Calculated properties

Task: estimate the Stillinger-Weber (force field) result for monoclinic Cd₄ZnS₃Se₂ (space group Cm).
Answer: GH 36.11 GPa, E_Hill 90.72 GPa, ν_VRH 0.256, isotropic aggregate VP 4.631 km/s, polycrystalline transverse sound velocity 2.652 km/s and ΘD (elastic) 300.5 K

Task: estimate the DFT (PBEsol) result for the neutral arsenic vacancy (VAs) in trigonal Hf₆GeAs₂ (space group P31m) (27-atom simulation cell).
Answer: mean density of states in a window of roughly ±0.4 eV centred on EF 0.539 states/eV per atom

Q: What does DFT (PBEsol) give for Si substituting for Mg in MgGeP2 (space group I-42d) (1 in 8)?
A: The substitutional energy is 1.99 eV.

Q: What does vdW-DF2 give for tetragonal Pt₅Cu (space group P4/mmm)?
A: The mean density of states in a window of roughly ±0.4 eV centred on EF is 1.324 states/eV per atom.

Task: estimate the DFT (PBEsol) result for orthorhombic CsCuS(100) (space group Cmcm) (10.5 Å thick film).
Answer: electron affinity χ 1.15 eV

Q: What does r²SCAN+D3(BJ)-ATM give for hexagonal Mg₃RuRh₂Sn₃(101̄0) (space group P6̄2m) (6.5 Å thick film)?
A: The WF is 4.23 eV.

Q: What does HSE06 hybrid DFT give for the (101) surface of Ta2Ge (space group I4/mcm) (10.0 Å film)?
A: The WF is 4.01 eV.

Q: What does r2SCAN meta-GGA give for tetragonal FeIr₂Rh(100) (space group I4/mmm) (7.6 Å thick film)?
A: The mean density of states in a window of roughly ±0.2 eV centred on EF is 0.958 states/eV per atom, the spin polarization near the Fermi level is -10.41 % and the maximum local spin moment is 3.374 μ_B.

Task: estimate the r2SCAN meta-GGA result for a phosphorus atom occupying an arsenic lattice site (PAs) in monoclinic Sr₂Ru₂As₂N (space group C2/m) (substituted fraction x = 1/8).
Answer: mean density of states in a window of roughly ±0.4 eV centred on EF 0.473 states/eV per atom

Q: What does DFT (PBEsol) give for orthorhombic Rb₅Au₃O₂(100) (space group Pbam) (11.0 Å thick film)?
A: The ionisation energy is 2.63 eV.

Q: What does r2SCAN meta-GGA give for rhombohedral Ta₃V₃FeIr (space group R3)?
A: The atomic volume is 14.8 Å³ per atom.

Measurements on undoped LaBr3 (P63/m) find an optical gap of 5.4 eV (10 K, synchrotron luminescence excitation spectra).
Task: estimate the DFT (PBEsol) result for the neutral oxygen interstitial (Oᵢ) in hexagonal lanthanum bromide (24-atom simulation cell).
Answer: theoretical largest gap near EF 2.589 eV and theoretical HOMO-LUMO gap 2.589 eV

Q: What does GAM give for Al2AsSb (space group R-3m)?
A: The mean density of states in a window of roughly ±0.4 eV centred on EF is 0.382 states/eV per atom.

Q: What does r²SCAN+rVV10 give for orthorhombic potassium cyanide(001) (space group Pmmn) (21.1 Å thick film)?
A: The ionisation energy is 6.71 eV.

Q: What does HSEsol give for hexagonal CsNiI₃(101̄0) (space group P6₃/mmc) (20.5 Å thick film) (remark: not the ground state)?
A: The electron affinity χ is 3.15 eV.

Q: What does PET-OMAD-S (machine-learned potential) give for tetragonal Ta₂MoPt (space group P4/mmm)?
A: The atomic volume is 16.3 Å³ per atom.